{"formula": "CsPbI2Br", "sg": "No. 123", "case": "at 2 GPa", "xc": "GGA-PBEsol", "theoretical minimum direct band gap [eV]": 0.856}
{"formula": "intermetallic Mg3Y2Bi4", "sg": "No. 215", "xc": "r²SCAN", "volume [Å3/atom]": 37.2}
{"formula": "lithium hafnium tungsten oxide (Li2HfWO6)", "sg": "No. 83", "xc": "GGA-PBEsol", "lowest zone-center optical phonon frequency (negative if imaginary) [1/cm]": -238.1}
{"formula": "Ru4Ge3Si", "sg": "No. 146", "case": "(0001) in-plane biaxial strain of -1.5%", "xc": "r²SCAN", "volume [Å3/atom]": 13.7}
{"formula": "hafnium rhodium germanide (HfRhGe)", "sg": "No. 189", "case": "(0001) in-plane biaxial strain of +1.5%", "xc": "PET-OMAD-S (machine-learned potential)", "volume [Å3/atom]": 16.2}
{"formula": "intermetallic Fe3PbSn", "sg": "No. 166", "case": "shear strain of +3.6% between the [0001] and [1-100] directions", "xc": "GGA-PBE", "total magnetic moment per atom [μB per atom]": 1.28}
{"formula": "InGaAlSb3", "sg": "P3m1", "xc": "GGA-PBE", "remark": "doubtful", "Voigt–Reuss–Hill shear modulus [GPa]": 23.57, "Hill-averaged Young's modulus [GPa]": 59.62, "elastic modulus C11 [GPa]": 75.98, "elastic modulus C12 [GPa]": 28.60, "elastic modulus C13 [GPa]": 21.53, "elastic modulus C33 [GPa]": 85.49}
{"formula": "3R-MoSSe", "xc": "GFN1-xTB (tight binding)", "remark": "doubtful: it relaxed to a cell whose proportions differ from the given one's by over 8%", "harmonic mean of the directional hole effective masses [m_0]": 1.137}
{"formula": "germanium(II) sulfide", "sg": "No. 160", "case": "(0001) in-plane biaxial strain of -3%", "observed": "unstrained GeS (Pnma): volume 20.48 Å³/atom (diffraction)", "xc": "DFT-LDA", "volume [Å3/atom]": 18.1}
{"formula": "potassium platinum carbide (K2PtC2)", "sg": "No. 164", "case": "(11-20) in-plane biaxial strain of +3%", "observed": "unstrained K2PtC2 (P-3m1): highest zone-centre phonon 1840 cm⁻¹ (powder, Raman)", "xc": "PET-OMat-S (machine-learned potential)", "remark": "without LO-TO splitting", "ω_max(Γ) [1/cm]": 1729}
{"formula": "Al6P5As", "sg": "No. 156", "xc": "GFN1-xTB (tight binding)", "elastic modulus C44 [GPa]": 29.16, "νH": 0.280, "HV (empirical estimate) [GPa]": 5.363, "polycrystalline longitudinal sound velocity [km/s]": 6.785, "aggregate shear-wave velocity VS [km/s]": 3.751, "ΘD (elastic) [K]": 447.7}
{"formula": "B4N3P", "sg": "No. 215", "xc": "PET-OMAD-S (machine-learned potential)", "remark": "without LO-TO splitting", "ω_max(Γ) [1/cm]": 1169}
{"formula": "MgCdW2O8", "sg": "P2", "case": "+1.2% uniaxial strain along [001]", "xc": "MS2", "theoretical minimum direct band gap [eV]": 3.315}
{"formula": "SiGe", "sg": "No. 51", "xc": "PET-MAD-S 1.6 (machine-learned potential)", "volume [Å3/atom]": 21.4}
{"formula": "WVO4", "sg": "Cmmm", "case": "-1% uniaxial strain along [010]", "xc": "GGA-PBE", "first-shell O bond distance (max.) [angstrom]": 2.020, "mean transverse strain ε_trans [%]": 0.208}
{"formula": "TaNbAsP", "sg": "No. 8", "xc": "GGA-PBE", "remark": "doubtful: it includes the strain energy of another functional's geometry", "E_f [eV atom⁻¹]": -0.76}
{"formula": "CdZnSSe", "sg": "No. 156", "xc": "DFT-LDA", "lowest zone-center optical phonon frequency (negative if imaginary) [1/cm]": 27.36}
{"formula": "BaO", "sg": "P4/nmm", "xc": "r2SCAN+D3(BJ)", "harmonic mean of the directional hole effective masses [m_0]": 1.668}
{"formula": "2H-germanium", "xc": "HSE", "theoretical band gap Eg [eV]": 0.00}
{"formula": "YFe3GaBi", "sg": "P-6m2", "case": "+3% uniaxial strain along [1-100], other dimensions held", "xc": "GGA-PBEsol", "average nearest-neighbour interatomic distance [angstrom]": 2.601, "distance from yttrium to the closest atom in its first coordination shell [angstrom]": 3.130, "first-shell Y bond distance (max.) [angstrom]": 3.485}
{"formula": "intermetallic TiTaW2Mo4", "sg": "No. 123", "case": "(001) in-plane biaxial strain of +2.25%", "xc": "PET-OMAD-S (machine-learned potential)", "volume [Å3/atom]": 16.0}
{"formula": "fcc platinum", "observed": "volume 15.09 Å³/atom (diffraction)", "xc": "r²SCAN", "volume [Å3/atom]": 15.3}
{"formula": "Li4Mg2SiSn", "sg": "No. 35", "xc": "GGA-PBEsol", "first-shell Si bond distance (max.) [angstrom]": 3.434}
{"formula": "ruthenium cobalt nickel silicide (RuCo2NiSi8)", "sg": "No. 10", "xc": "WC", "electronic density of states near the Fermi level (within about 0.4 eV) [states/eV per atom]": 0.361}